At the DFT-PBE level, epsilon-tantalum mononitride (space group P-62m) (remark: doubtful) shows a density of states N(E) averaged over approximately EF ± 0.2 eV of 0.099 states/eV per atom.
At the DFT-PBE level, CoCuIn2 (space group Fm-3m) shows a density of states N(E) averaged over approximately EF ± 0.2 eV of 0.586 states/eV per atom and a mean magnitude of the group velocity on the Fermi surface of 5.483 10⁵ m/s.
According to DFT-r2SCAN, CrB-type nickel monoboride (-0.8% (100) biaxial strain) has a density of states N(E) averaged over approximately EF ± 0.2 eV of 0.269 states/eV per atom, a mean magnitude of the group velocity on the Fermi surface of 4.759 10⁵ m/s, an intraband plasma frequency ωp (isotropic average) of 4.982 eV, a direction-averaged resistivity scaling figure of merit (ρ0λ) of 11.21 10⁻¹⁶ Ω m², a strain-induced change in total energy of 1.335 meV atom⁻¹ and a direction-averaged in-plane stress σip (positive for tension) of -3.535 GPa.
At the revPBE level, Nb4Al2CN (space group P-3m1) shows a density of states N(E) averaged over approximately EF ± 0.2 eV of 0.403 states/eV per atom.
At the DFT-PBE level, RuIrCuPt (space group P4mm) shows a density of states N(E) averaged over approximately EF ± 0.2 eV of 0.741 states/eV per atom.
According to DFT-r2SCAN, bcc tantalum metal (+0.75% (001) biaxial strain) has a density of states N(E) averaged over approximately EF ± 0.2 eV of 1.262 states/eV per atom, a mean magnitude of the group velocity on the Fermi surface of 6.130 10⁵ m/s, an intraband plasma frequency ωp (isotropic average) of 8.795 eV, a basal-plane Drude plasma energy ħω_p of 8.721 eV, a c-axis unscreened plasma energy of 8.941 eV and a direction-averaged resistivity scaling figure of merit (ρ0λ) of 4.362 10⁻¹⁶ Ω m². Measurements on unstrained Ta (Im-3m) find a plasma energy of 6.2 eV and a plasma energy of 7.2 eV (295 K, Drude fit).
According to r2SCAN+SOC, MoCu (space group P4/mmm) has a density of states N(E) averaged over approximately EF ± 0.2 eV of 0.678 states/eV per atom and a mean magnitude of the group velocity on the Fermi surface of 5.868 10⁵ m/s.
According to DFT-PBEsol, TiAl2 (space group I4/mmm) has a density of states N(E) averaged over approximately EF ± 0.2 eV of 0.521 states/eV per atom, a mean magnitude of the group velocity on the Fermi surface of 4.570 10⁵ m/s, an intraband plasma frequency ωp (isotropic average) of 4.622 eV, a basal-plane Drude plasma energy ħω_p of 4.743 eV, a c-axis unscreened plasma energy of 4.370 eV and a direction-averaged resistivity scaling figure of merit (ρ0λ) of 13.24 10⁻¹⁶ Ω m².
According to RPBE, Al2NP (space group R-3m) has a density of states N(E) averaged over approximately EF ± 0.2 eV of 0.199 states/eV per atom, a mean magnitude of the group velocity on the Fermi surface of 8.057 10⁵ m/s, an intraband plasma frequency ωp (isotropic average) of 5.486 eV, a basal-plane Drude plasma energy ħω_p of 5.943 eV, a c-axis unscreened plasma energy of 4.433 eV and a direction-averaged resistivity scaling figure of merit (ρ0λ) of 14.14 10⁻¹⁶ Ω m².
According to DFT (LDA), CoNiSn2 (space group P4/mmm) has a density of states N(E) averaged over approximately EF ± 0.2 eV of 0.641 states/eV per atom and a mean magnitude of the group velocity on the Fermi surface of 3.851 10⁵ m/s.
According to DFT-PBE, In2NAs (space group P-4m2) has a density of states N(E) averaged over approximately EF ± 0.2 eV of 0.152 states/eV per atom.
According to DFT (LDA), VAl3 (vanadium trialuminide) (space group I4/mmm) (in the TaAl3 lattice) has a density of states N(E) averaged over approximately EF ± 0.2 eV of 0.240 states/eV per atom and a mean magnitude of the group velocity on the Fermi surface of 2.002 10⁵ m/s.
According to AM05+SOC, B2 MgLa (space group Pm-3m) (+2% uniaxial strain along [001], other dimensions held) has a density of states N(E) averaged over approximately EF ± 0.2 eV of 1.024 states/eV per atom and a mean magnitude of the group velocity on the Fermi surface of 3.535 10⁵ m/s.
At the DFT-PBE level, B2 ZnAu (space group Pm-3m) shows a density of states N(E) averaged over approximately EF ± 0.2 eV of 0.221 states/eV per atom.
At the DFT (LDA) level, Pt2In3 (space group P-3m1) shows a density of states N(E) averaged over approximately EF ± 0.2 eV of 0.234 states/eV per atom.
According to DFT-PBE, cubic lanthanum dihydride (-1% (001) biaxial strain) has a density of states N(E) averaged over approximately EF ± 0.2 eV of 0.321 states/eV per atom, a mean magnitude of the group velocity on the Fermi surface of 5.049 10⁵ m/s, a strain-induced change in total energy of 0.834 meV atom⁻¹ and a direction-averaged in-plane stress σip (positive for tension) of -0.871 GPa.
At the DFT-r2SCAN level, ZrHf3N4 (space group Pm-3m) shows a density of states N(E) averaged over approximately EF ± 0.2 eV of 0.315 states/eV per atom, a Voigt–Reuss–Hill shear modulus of 164.3 GPa, a Young's modulus (Voigt–Reuss–Hill average) of 412.0 GPa, a C11 of 596.2 GPa, a C12 of 119.6 GPa and a C44 of 127.7 GPa.
According to DFT-PBEsol, IrRhAl2 (space group P4/mmm) has a density of states N(E) averaged over approximately EF ± 0.2 eV of 0.295 states/eV per atom, a mean magnitude of the group velocity on the Fermi surface of 4.522 10⁵ m/s, a Voigt–Reuss–Hill shear modulus of 103.2 GPa, a Young's modulus (Voigt–Reuss–Hill average) of 269.3 GPa, a C11 of 385.4 GPa and a C12 of 124.1 GPa.
According to DFT-PBEsol, Al2CGe (space group P63/mmc) (remark: doubtful) has a density of states N(E) averaged over approximately EF ± 0.2 eV of 0.114 states/eV per atom.
At the BLYP level, rock-salt LaP (space group Fm-3m) (at 4 GPa) (remark: doubtful) shows a density of states N(E) averaged over approximately EF ± 0.2 eV of 0.075 states/eV per atom.
At the DFT (LDA) level, RuNi (space group R-3m) shows a density of states N(E) averaged over approximately EF ± 0.2 eV of 1.280 states/eV per atom and a mean magnitude of the group velocity on the Fermi surface of 3.807 10⁵ m/s.
According to optB88-vdW, AgAl (space group I41/amd) has a density of states N(E) averaged over approximately EF ± 0.2 eV of 0.360 states/eV per atom and a mean magnitude of the group velocity on the Fermi surface of 10.45 10⁵ m/s.
According to DFT (LDA), LaAuGe (space group P63mc) (remark: doubtful) has a density of states N(E) averaged over approximately EF ± 0.2 eV of 0.164 states/eV per atom.
At the DFT (LDA) level, InAuPdCu (space group P3m1) shows a density of states N(E) averaged over approximately EF ± 0.2 eV of 0.327 states/eV per atom and a mean magnitude of the group velocity on the Fermi surface of 8.148 10⁵ m/s.